Simulation summary

PBE+D3(BJ) run on InSb (indium(III) antimonide) in P4/nmm, #129 finished: volume = 27.6 Å³/atom; vs expt.: InSb (F-43m): volume 33.85 Å³/atom (diffraction)
Stillinger-Weber (force field) run on Zn7S6Se in Imm2, #44 finished: volume = 20.3 Å³/atom
DFT (PBEsol) run on Mg2ZnO3 in C2/m, #12, (001) biaxial strain, ε = -2% finished: volume = 9.2 Å³/atom
MACE-MPA-0 (machine-learned potential) run on Hf2Ti2C3N in R3m, at 6 GPa finished: volume = 11.0 Å³/atom
DFT (PBEsol) run on Sc4InN5 in R-3m, #166, (0001) biaxial strain, ε = +3% finished: volume = 12.0 Å³/atom
rev-vdW-DF2 run on InB7N8 in Amm2, #38 finished: volume = 9.7 Å³/atom
PBE+D3(BJ) run on ZrSn4S8Se2 in P3m1, #156 finished: volume = 23.0 Å³/atom
SevenNet-l3i5 (machine-learned potential) run on AgBiSe2 in P3m1 (remark: doubtful: it relaxed to a cell whose proportions differ from the given one's by over 8%) finished: volume = 32.8 Å³/atom; vs expt.: AgBiSe2 (R-3m): volume 24.77 Å³/atom (diffraction)
PBE+D3(BJ) run on Ga4TeSe3 in P3m1, #156, (0001) biaxial strain, ε = -1% finished: volume = 25.5 Å³/atom
SevenNet-0 (machine-learned potential) run on CoRuTa4 in P4/mmm finished: volume = 18.4 Å³/atom
GFN1-xTB (tight binding) run on Ti3CN2 in P-3m1 finished: volume = 9.4 Å³/atom
optB88-vdW run on SrCaTi2O6 in I-42m finished: volume = 11.8 Å³/atom